Simulation summary

Li₄Mn₃Nb₃O₁₆Te₂ in Cm, neutral missing Li atom (site 2 of 4), supercell of 28 atoms
functional: PBEsol+U
remark: not the ground state
total magnetization of the cell: 15 μB
largest single-site spin moment (m_max): 4.603 μB

C₂HfSi in R3m
functional: HSE06@PBE
computed band-gap energy: 2.06 eV

Ni2In3 in P-3m1, (0001) surface, 10.5 Å film
functional: DFT-LDA
density of states within about 0.2 eV of the Fermi energy: 0.469 states/eV per atom

AsNb₄P₃ in Cm, neutral missing P atom (site 2 of 3), supercell of 24 atoms
functional: GGA-PBE
average outward displacement of the defect's nearest neighbors: 0.019 Å
largest displacement of a host atom: 0.047 Å

ZrTi2C3 in Immm
functional: GGA-PBE
computed band-gap energy: 0.00 eV

Ti3CN2 in P-3m1, Se substituting for N, 1 in 8
functional: GGA-PBE
cell length a: 3.088 Å
length of lattice vector c: 7.576 Å
doped-site bond distance d_avg, averaged over the 6 nearest neighbours: 2.405 Å
relative change in volume per atom: 6.545 %

AgCu2Sn in Cmcm
functional: r²SCAN
remark: doubtful
density of states within about 0.2 eV of the Fermi energy: 0.269 states/eV per atom

BiSbTe₃ in P2/m
functional: HSE
computed minimum direct band gap: 0.330 eV

SSe₂Zn₃ (10-10) surface in P6₃mc, d_slab = 6.9 Å
functional: RPBE
ionization potential: 5.83 eV

CuLiNbZr in Pmm2
functional: r²SCAN
density of states within about 0.4 eV of the Fermi energy: 0.768 states/eV per atom

CoPdNi in P3m1
functional: GGA-PBEsol
ΔHf: 0.08 eV per atom

CdS₂SeZn₂ (100) surface in Imm2, d_slab = 6.0 Å
functional: HSE06@PBE
computed band-gap energy: 2.84 eV

ZnSnAsSb in R3m
functional: r²SCAN
density of states within about 0.4 eV of the Fermi energy: 0.043 states/eV per atom

Ag₃Cu₃Sn₂ in Pmm2
functional: GGA-PBEsol
cell length a: 4.514 Å
lattice constant b: 5.760 Å
length of lattice vector c: 4.962 Å

gamma-InSe in R3m, sheet, 2 layers
functional: r2SCAN+D3(BJ)
hole conductivity effective mass (directional harmonic mean): 2.944 m0

Ba2Sr2IrRhO8 in Amm2
functional: DFT-LDA
total magnetic moment per atom: 0.05 Bohr magnetons per atom

MoPt, thin (100)-oriented layer, approximately 9 Å in thickness, {0001}-oriented in the parent hexagonal frame, nickel in place of the outermost molybdenum
functional: GGA-PBE
mean distance to the closest neighbouring atom: 2.606 Å
thickness between the outermost atoms: 6.562 Å
first-neighbor distance from a substitutional site to the film's host atoms: 2.528 Å

AsNbSi in P4/nmm
functional: GGA-PBEsol
atomic volume: 15.9 Å³/atom
expt.: volume 16.04 Å³/atom (diffraction)

Al₂AsGa₂NP₂ in Cm
functional: GGA-PBE
mass density: 3.873 g/cm3
mean distance to the closest neighbouring atom: 2.139 Å
cell length a: 10.43 Å
lattice constant b: 7.523 Å
length of lattice vector c: 7.524 Å
conventional-cell β: 90.17 deg

Al₃AsGaSb₃ in R3m
functional: PET-OMat-S (machine-learned potential)
remark: without LO-TO splitting
ω_max(Γ): 347 1/cm

AlInN₂ (11-20) surface in P3m1, d_slab = 5.0 Å
functional: GGA-PBE
mean distance to the closest neighbouring atom: 1.915 Å
vertical distance between the film's topmost and bottommost nuclei: 3.614 Å
shortest interatomic distance: 1.816 Å

SnGeO4 in I41md
functional: PBEsol+D3
remark: doubtful: it includes the strain energy of another functional's geometry
ΔHf: -1.77 eV per atom

Mg₂S₃Se₂Zn₃ (11-20) surface in R3m, d_slab = 5.9 Å
functional: GGA-PBEsol
surface energy: 0.49 J/m²

3R-S₂W, nanosheet, number of layers: 2
functional: PBE+D3(BJ)
remark: doubtful
conduction band minimum below the vacuum level: 3.85 eV